Computed values

According to PW91, orthorhombic Hf1 N6 Ti2 Zr3 [Amm2] has an average DOS within approximately ±0.4 eV of the Fermi level of 0.369 states/eV per atom.
At the r²SCAN+D3(BJ) level, Lu2SO2 [Ima2] shows an orientationally averaged electronic relative permittivity εr,∞ of 4.870 and a long-wavelength refractive index n∞ averaged over polarisation directions of 2.207.
At the DFT-PBEsol level, the neutral hydrogen interstitial in tetragonal lanthanum copper oxysulfide (LaCuOS) [P4/nmm] (relative to the pure elements, supercell of 32 atoms) shows a formation enthalpy of 2.19 eV.
At the PW91 level, hexagonal Al4 P2 S3 [P-6m2] shows a calculated bandgap of 0.00 eV.
According to PW91, the (111) surface of Cu [Fm-3m] (8.4 Å film) has an average DOS within approximately ±0.2 eV of the Fermi level of 0.342 states/eV per atom.
At the DFT-r2SCAN level, the (10-10) surface of W2MoN3 [P-62m] (8.6 Å film) (remark: doubtful: it includes the strain energy of another functional's geometry) shows a surface formation energy of 2.15 J/m^2.
According to DFT-PBEsol, Si substituting for Sb in Al4SbP3 [P-43m] (1 in 4) has an energy of substitution of 1.10 eV.
According to DFT-PBEsol, the (010) face of orthorhombic Al2 Cu1 [Cmcm] (11.7 Å thick film) has a mean nearest-neighbour (NN) spacing of 2.625 Å, a vertical distance between the film's topmost and bottommost nuclei of 10.14 Å and a minimum distance between any two atoms of 2.533 Å.
According to DFT-PBEsol, the (001) face of monoclinic ordered Hf0.5Zr0.5O2 [P2_1] (15.6 Å thick film) has an ionisation energy of 4.53 eV.
According to PET-MAD-S 1.6 (machine-learned potential), orthorhombic ordered Zr0.5Ti0.5Si [Pmn2_1] has a shear modulus (VRH average) of 90.73 GPa and a Young's modulus (Voigt–Reuss–Hill average) of 221.4 GPa.
According to DFT-PBEsol, Cs2CdS2O6 [R-3m] has an orientationally averaged electronic relative permittivity εr,∞ of 3.193, a long-wavelength refractive index n∞ averaged over polarisation directions of 1.787 and an extraordinary minus ordinary refractive index of -0.112.
According to PBE+D3(BJ), a two-dimensional crystal of 3R-molybdenum diselenide [R3m] (4 ML) (remark: doubtful) has an electron affinity (EA) of 3.94 eV.
According to DFT-PBE, trigonal ordered Ga0.75Al0.25N [P3m1] has a mean atomic volume of 11.5 Å³/atom.
According to PBE0@PBE, rhombohedral Bi1 Br6 Sb1 [R3] has a calculated bandgap of 3.79 eV.
According to revPBE, rhombohedral zinc silicon nitride (ZnSiN2) [R-3m] has a calculated maximum bandgap in the neighbourhood of the Fermi energy of 2.388 eV and a calculated ε(lowest unoccupied) − ε(highest occupied) of 2.388 eV.
At the DFT-PBEsol level, the (11-20) face of rhombohedral ordered In0.5Al0.5N [R-3m] (4.6 Å thick film) shows a mean nearest-neighbour (NN) spacing of 2.078 Å, a vertical distance between the film's topmost and bottommost nuclei of 3.400 Å and a minimum distance between any two atoms of 1.985 Å.
According to PBE+D3(BJ), Ca6SiGeO2 [Imm2] (remark: doubtful: so small a gap may close between the k-points) has a calculated bandgap of 0.03 eV. In the lab, Ca6SiGeO2 (alloy, Pnma) shows a band gap of 0.84 eV (diffuse reflectance).
At the DFT-PBEsol level, the (10-10) surface of Cd5MgS5Se [P31m] (6.2 Å film) shows an ionisation energy of 6.11 eV.
At the DFT (LDA) level, SnSi5 [P3m1] (remark: doubtful: it includes the strain energy of another functional's geometry) shows a formation energy of 0.10 eV atom⁻¹.
According to DFT-PBE, neutral interstitial antimony in rhombohedral ordered In0.5Ga0.5As0.5Sb0.5 [R3m] (relative to the pure elements, supercell of 28 atoms) has a formation enthalpy of 1.92 eV.
According to WC, L12 TiPd3 [Pm-3m] (remark: doubtful) has an average DOS within approximately ±0.2 eV of the Fermi level of 0.324 states/eV per atom.
According to revPBE, trigonal Au3 Cd1 Pb1 [P3m1] has an average DOS within approximately ±0.4 eV of the Fermi level of 0.333 states/eV per atom.
At the DFT-PBEsol level, cubic Ag1 Au3 [Pm-3m] shows an average DOS within approximately ±0.4 eV of the Fermi level of 0.271 states/eV per atom and an alloy formation energy referenced to the Fm-3m phases of silver and gold of -47.04 meV atom⁻¹.
According to PBE+D3(BJ), the (10-10) face of trigonal ordered CuIn0.5Al0.5O2 [P-3m1] (5.3 Å thick film) (remark: doubtful: it includes the strain energy of another functional's geometry) has a surface formation energy of 0.98 J/m^2.